Calculated properties

| crystal | space group | method | result | experimental value |
|---|---|---|---|---|
| chalcopyrite copper aluminum selenide | - | BLYP | a 5.759 Å; lattice parameter c 11.316 Å | a = 5.607 Å |
| Heusler Ni₂NbSn | - | PBE0 | a 6.131 Å | a = 6.179 Å (diffraction) |
| metallic silver | - | B3LYP | a 4.229 Å | a = 4.08 Å (cubic, 300 K) |
| skutterudite rhodium triantimonide | - | HSE06+D3 | a 9.121 Å | a = 9.229 Å (skutterudite, 298 K) |
| rhombohedral potassium metaborate | R3̄c | DFT-PBEsol | a 12.713 Å; lattice parameter c 7.273 Å | a = 12.79, c = 7.33 Å |
| tetragonal lead(II) titanate | - | r²SCAN+D3 | a 3.867 Å; lattice parameter c 4.256 Å | a = 3.904, c = 4.152 Å (tetragonal perovskite, 300 K) |
| monoclinic disodium trititanate | P2₁/m | revPBE | a 8.757 Å; lattice constant b 3.834 Å; lattice parameter c 9.318 Å; beta 101.70 degrees | - |
| half-Heusler titanium cobalt antimonide | F4̄3m | DFT-PBE | a 5.892 Å | a = 5.883 Å (C1b half-Heusler, X-ray powder diffraction) |
| B2 LaMg | Pm3̄m | PBE+D3 | a 3.901 Å | a = 3.98 Å (B2) |
| CeRu2Si2 | I4/mmm | BLYP | a 4.275 Å; lattice parameter c 9.942 Å | a = 4.185, c = 9.794 Å (diffraction) |
| zero-dimensional perovskite tetracesium lead hexabromide | R3̄c | r²SCAN0 | a 13.809 Å; lattice parameter c 17.392 Å | a = 13.722, c = 17.299 Å (293 K, diffraction) |
| Pt5Se4 | P21/c | PBE+D3 | a 6.618 Å; lattice constant b 4.620 Å; lattice parameter c 11.135 Å; beta 101.48 degrees | a = 6.577, b = 4.61, c = 11.122 Å (X-ray diffraction, on the paper's own axes) |